Simulation summary

With r2SCAN, we obtain for IrSi (Pm-3m) a near-Fermi-level density of states (DOS, window half-width ≈ 0.2 eV) of 1.092 states/eV per atom and a mean Fermi velocity ⟨vF⟩ of 3.461 10⁵ m/s. With LDA, we obtain for PbZrO3 (No. 99) (on the lattice of PbTiO3) (remark: without LO-TO splitting) a top zone-centre optical mode of 760 cm-1. Calculations on TiHfCN (P3m1) with TPSS (remark: doubtful: it includes the strain energy of another functional's geometry) yield a formation energy from the elements of -0.8 eV per atom. With PBE+D3(BJ), we obtain for Sc2Bi2Te3 (No. 166) an a-axis length of 3.877 angstrom, a unit-cell edge length c of 47.31 angstrom, a mass per unit volume of 7.205 g/cc and an avg. NN distance rNN of 2.974 angstrom. Calculations on Eu4CoSn (F-43m) with PBE+U yield a net magnetic moment μ of 4.9 μ_B/atom. Calculations on TaNb3CN3 (No. 25) (+1% uniaxial strain along [001]) with PBEsol yield a longest N–X distance (X = first-shell neighbor) of 2.282 angstrom and a mean transverse strain ε_trans of -0.236 %. With vdW-DF2, we obtain for simple cubic Sn a volume per atom of 35 Å³ per atom. When Sn (I41/amd) is measured, the volume is 27.06 Å³/atom (298 K, diffraction). Calculations on ordered Ba0.5Ca0.5SnO3 (No. 121) with PBEsol yield a mass per unit volume of 6.340 g/cc, an avg. NN distance rNN of 2.174 angstrom, an a-axis length of 5.685 angstrom, a unit-cell edge length c of 8.280 angstrom and a mean bond length between the Sn site and its 6 nearest neighbours of 2.070 angstrom.